DFT results

At the PBEsol level, monoclinic PuNaKCl6 [Cm] ((001) in-plane biaxial strain of +2%) shows a mean atomic volume of 29.5 Å3/atom.
At the PET-MAD-S 1.6 (machine-learned potential) level, Cd4Te3Se [P-43m] shows a mean atomic volume of 33.6 Å3/atom.
At the r2SCAN+D3(BJ) level, triclinic C12H10Cl2HgN2O4 [P-1] (under an applied pressure of 1.5 GPa) shows a mean atomic volume of 10.2 Å3/atom. Measurements on C12H10Cl2HgN2O4 (P-1) at ambient pressure find a volume of 11.63 Å³/atom (298 K, diffraction).
According to PBEsol, TiCo4Pt [F-43m] has a mean atomic volume of 11.9 Å3/atom.
At the PBEsol level, monoclinic Mg4Pb6Se4TeS5 [Pm] shows a mean atomic volume of 24.3 Å3/atom.
According to PET-OMat-S (machine-learned potential), monoclinic WMoSb3 [Cm] (under an applied pressure of 2 GPa) has a mean atomic volume of 21.2 Å3/atom.
At the PBEsol level, tetragonal AuRhTa [I4mm] ((001) in-plane biaxial strain of -2.4%) shows a mean atomic volume of 15.6 Å3/atom.
According to HSE12, rhombohedral Ru2Sb3 [R-3c] has a mean atomic volume of 21.1 Å3/atom.